First-principles data

PBEsol predicts that a (110) slab of VMnRuCo (#216) (thickness t = 8.2 Å) (remark: doubtful) has a total magnetic moment per atom of 0.9 μB/atom. r²SCAN predicts that a neutral Te interstitial in Mo3S3Se2Te (P3m1) (36-atom cell) (remark: doubtful) has a total magnetization of the cell of 0.115 μ_B and a largest single-site spin moment (m_max) of 0.035 μ_B. HSEsol predicts that a (001) slab of perovskite CaRuO3 (thickness t = 7.9 Å) has a calculated electronic band gap of 0.0 eV. In experiments on bulk CaRuO3 (Pnma), the band gap is 0 eV (a metal, no gap). r²SCAN gives a Cu dopant on a Pt site (12-fold site) in Pt5InGe (#123) (site fraction 1/20) a substitution energy of 0.0 eV.